DFT results

GdMn2AlAs [I4mm] / SevenNet-0 (machine-learned potential) (remark: without LO-TO splitting) / top optical phonon 345 cm-1
Ti4Hf4CN7 [#38] / MACE-MPA-0 (machine-learned potential) (remark: without LO-TO splitting) / top optical phonon 582 cm-1
Ti2O3 [#166], at 3 GPa / PBE (remark: without LO-TO splitting) / top optical phonon 884 cm-1; vs lab value: Ti2O3 (R-3c) at ambient pressure: highest zone-centre phonon = 564 cm⁻¹ (298 K, Eg mode, Raman)
GeBi3SbSe7 [#156] / rVV10 (remark: without LO-TO splitting) / top optical phonon 183 cm-1
rock-salt SnSb [Fm-3m] / LDA (remark: without LO-TO splitting) / top optical phonon 86 cm-1
Mg2CdZnO4 [#99], +1.6% strain applied along the [110] axis / MACE-MPA-0 (machine-learned potential) (remark: without LO-TO splitting) / top optical phonon 535 cm-1
LiAgAu2I8 [#2] / SevenNet-0+D3(BJ) (machine-learned potential) (remark: without LO-TO splitting) / top optical phonon 213 cm-1
GeSi3 [P-6m2], +0.75% biaxial strain in the (11-20) plane / PET-OMAD-S (machine-learned potential) (remark: without LO-TO splitting) / top optical phonon 485 cm-1; vs lab value: Si0.75Ge0.25 (diamond-type random alloy, Fd-3m): highest zone-centre phonon = 502 cm⁻¹ (film, 300 K, Raman scattering)
Pb2OS [P-4m2] / LDA (remark: without LO-TO splitting) / top optical phonon 260 cm-1
Ge3Si [#12], +3% strain applied along the [001] axis / MACE-MPA-0 (machine-learned potential) (remark: without LO-TO splitting) / top optical phonon 398 cm-1
InAlAsBi [#156], fixed InAlAsSb cell / LDA (remark: without LO-TO splitting) / top optical phonon 306 cm-1
SiZrCN [#123] / PBE (remark: without LO-TO splitting) / top optical phonon 593 cm-1
H2HfMoO6 [R-3] / PBE (remark: without LO-TO splitting) / top optical phonon 1269 cm-1
hcp Rh [#194] / GFN1-xTB (tight binding) (remark: without LO-TO splitting) / top optical phonon 181 cm-1
W2Nb2GeSi7 [#6] / MACE-MPA-0 (machine-learned potential) (remark: without LO-TO splitting) / top optical phonon 377 cm-1
HfSiN2O [#4] / r2SCAN (remark: without LO-TO splitting) / top optical phonon 972 cm-1